DFT results

K<sub>2</sub>PdF<sub>4</sub> (I4/mmm) by PBE → lattice constant a 4.387 Å, lattice constant c 13.04 Å, density 3.448 g/cm³, mean distance to the nearest neighbour 2.271 Å, shortest distance from K to its first shell of neighbours 2.597 Å, longest distance from K to its first shell of neighbours 3.115 Å
LiBiWO<sub>6</sub> (Imma) by HSE06@PBE → computed band gap 2.8 eV
ordered Ti<sub>0.5</sub>Zr<sub>0.5</sub>O<sub>2</sub> (P-4m2) by PBE (remark: without LO-TO splitting) → highest zone-center phonon 653 cm⁻¹; vs observed: Ti0.5Zr0.5O2 (zirconium titanate, Zr/Ti disordered, Pbcn): highest zone-centre phonon = 790 cm⁻¹ (powder, Raman spectroscopy)
HfO2 (P42/nmc), -1.5% biaxial strain in the (001) plane by PBEsol → lattice constant a 3.499 Å, lattice constant c 5.167 Å, density 11.05 g/cm³, mean distance to the nearest neighbour 2.042 Å, shortest distance from O to its first shell of neighbours 2.042 Å, longest distance from O to its first shell of neighbours 2.042 Å; vs observed: unstrained HfO2 (phase not stated): density = 10.2 g/cm³
Ba<sub>2</sub>CaSi<sub>6</sub> (P-3m1) by PBEsol → density of states within about 0.2 eV of the Fermi level 0.300 states/eV per atom
CoPd (R-3m) by optB88-vdW → density of states within about 0.2 eV of the Fermi level 1.159 states/eV per atom, mean Fermi velocity 3.368 10⁵ m/s, spin polarisation near the Fermi level -77.07 %, largest spin moment on one atom 1.851 μB; vs observed: CoPd (phase not stated): ordered moment = 2 μB (for Co, neutron diffraction)
Ba<sub>3</sub>BPO<sub>7</sub> (P6<sub>3</sub>mc), +1.5% uniaxial strain along [0001] by HSE06@PBE → computed band gap 5.1 eV
NbTi<sub>3</sub>O<sub>8</sub> (C2/m) by PBEsol → formation energy -3.0 eV per atom